DFT results

Measurements on NiSi2 (Fm-3m) find a volume of 13.17 Å³/atom (diffraction). When fluorite-type NiSi₂ is calculated with DFT (LDA), the V/N is 12.8 Å³ per atom.
When orthorhombic MgZnSSe [Pmm2] (+2% biaxial strain in the (001) plane, other dimensions held) is calculated with HSE12, the theoretical direct band gap is 3.364 eV, the strain-induced change in total energy is 6.328 meV/atom and the ⟨σ∥⟩ (tension positive) is 2.459 GPa.
When monoclinic RbTaSCl₄ [C2] is calculated with rVV10, the formation enthalpy is -1.67 eV atom⁻¹.
We ran PET-OMAD-S (machine-learned potential) on tetragonal ZrNbSe₄ [I-4m2] and found that its V/N is 22.8 Å³ per atom.
We ran DFT-PBEsol on Ta2CoRu5 [I4/mmm] (at 1.5 GPa) and found that its V/N is 13.8 Å³ per atom.
When CsTaOBrCl3 [P1] is calculated with DFT-PBEsol, the polycrystalline shear wave velocity is 1.297 km s⁻¹ and the Debye temperature from elastic constants is 139.6 K.
When CrAl4 [Im-3m] is calculated with vdW-DF3-opt1, the νH is 0.200, the isotropic aggregate VP is 7.881 km s⁻¹, the polycrystalline shear wave velocity is 4.827 km s⁻¹ and the Debye temperature from elastic constants is 605.0 K.
We ran AM05 on tetragonal CsNbO₃ [P4mm] (remark: doubtful) and found that its me* is 0.48 m0.